{"compound": "Pb3HfTi2O9", "space_group": "Cmmm", "system": "at 2 GPa", "method": "BLYP", "remark": "doubtful", "electron effective mass [mₑ]": 0.79}
{"compound": "2H-S2Sn", "space_group": "P-3m1", "method": "PBEsol+D3", "electron effective mass [mₑ]": 0.35}
{"compound": "alpha-GeSe", "method": "DFT (LDA)", "electron effective mass [mₑ]": 0.22}
{"compound": "GaInO5Zn2", "space_group": "P6_3/mmc", "system": "+3% (0001) biaxial strain", "method": "PBE+D3(BJ)", "electron effective mass [mₑ]": 0.19, "experiment": "unstrained GaInO5Zn2 (P63/mmc): electron mass 0.2 m_e (Seebeck coefficient against carrier density)"}